First-principles data

- triclinic AlBrI$_{2}$ [P$\bar{1}$], under 2 GPa pressure: vdW-DF-cx computed band gap 2.8 eV
- cubic Pt$_{3}$Al [Pm$\bar{3}$m], (110)-plane biaxial strain: +1.6%, cell clamped out of plane: HSE06 computed band gap 0.0 eV
- monoclinic SrZn$_{2}$Sn$_{2}$ [P2$_{1}$/m]: HSE06 computed band gap 0.0 eV
- hexagonal MoNi$_{7}$ [P$\bar{6}$m2], (0001)-plane biaxial strain: +1%: WC computed band gap 0.0 eV
- orthorhombic V$_{3}$BC$_{3}$ [Imm2]: r2SCAN+SOC computed band gap 0.0 eV
- cubic ZrB$_{12}$ [Fm$\bar{3}$m], (001)-plane biaxial strain: +2%: HSE06 computed band gap 0.0 eV [expt.: unstrained ZrB12 (Fm-3m): band gap = 0 eV (a metal, no gap)]
- Zr3TiHf2Ge4 [Amm2]: HSE06 computed band gap 0.0 eV
- rhombohedral Fe$_{6}$NO [R$\bar{3}$]: HSE06 computed band gap 0.0 eV
- tetragonal Ti$_{5}$WMn$_{4}$ [P4/mmm], under 16 GPa pressure: PBEsol computed band gap 0.0 eV
- cubic Cs$_{2}$LiRhF$_{6}$ [Fm$\bar{3}$m]: r2SCANh computed band gap 3.7 eV
- orthorhombic CdIrSn$_{2}$ [Cmcm]: HSE06 computed band gap 0.0 eV
- orthorhombic InBi$_{2}$Te$_{4}$ [Pbam]: OFR2 computed band gap 0.0 eV
- trigonal PdCu$_{2}$Te$_{6}$ [P$\bar{3}$1m]: r2SCAN-L computed band gap 0.0 eV
- tetragonal MgSc$_{2}$Fe [P4/mmm]: AM05 computed band gap 0.0 eV
- trigonal SnPt$_{2}$S$_{4}$Se$_{2}$ [P3m1]: mBEEF computed band gap 1.0 eV
- orthorhombic ordered Mg$_{1.5}$Zn$_{0.5}$Au [Cmmm]: PBEsol computed band gap 0.0 eV
- triclinic NiGeO$_{2}$ [P1], under 2 GPa pressure: HSE06 computed band gap 0.9 eV
- orthorhombic Cu$_{2}$TiSe$_{2}$Te [Imm2], (001)-plane biaxial strain: +3%, cell clamped out of plane: SCAN+rVV10 computed band gap 0.5 eV
- trigonal TiW$_{2}$S$_{8}$ [P$\bar{3}$m1]: PBEsol+DMFT computed band gap 0.4 eV
- rhombohedral CdZn$_{6}$Te$_{7}$ [R3m]: N12-SX computed band gap 1.9 eV
- C4H9PO4Se [Pc]: PBEsol+D3(BJ) computed band gap 3.6 eV
- tetragonal CrC [I4$_{1}$/amd]: PBEsol computed band gap 0.0 eV
- monoclinic Cu$_{4}$ZnHgGe$_{2}$S$_{2}$Se$_{6}$ [Cm]: SCAN0 computed band gap 1.6 eV
- trigonal Ru$_{7}$Rh$_{2}$Ni [P3m1], (0001)-plane biaxial strain: -3%: optB86b-vdW computed band gap 0.0 eV
- TiCr5Ga2 [P-4m2]: HSE06 computed band gap 0.0 eV
- rhombohedral K$_{2}$FeSe$_{2}$O$_{6}$ [R$\bar{3}$m]: B3LYP (remark: doubtful) computed band gap 3.8 eV
- cubic TiAl$_{7}$ [Fm$\bar{3}$m], (001)-plane biaxial strain: +1%: HSE06 computed band gap 0.0 eV
- tetragonal Rb$_{2}$TiWN$_{4}$ [I$\bar{4}$], (001)-plane biaxial strain: +1%: r²SCAN computed band gap 2.0 eV
- monoclinic Hf$_{2}$Pd$_{3}$Au$_{4}$ [C2/m], uniaxial strain ∥ [010]: +2.4%: LDA computed band gap 0.0 eV
- rhombohedral Ag$_{2}$AlGaO$_{4}$ [R$\bar{3}$m]: HSE12s computed band gap 2.7 eV
- LaCuSeSO8 [P3m1]: HSE06 computed band gap 2.3 eV
- Ni2Ag2Sn3 [Amm2]: r²SCAN computed band gap 0.0 eV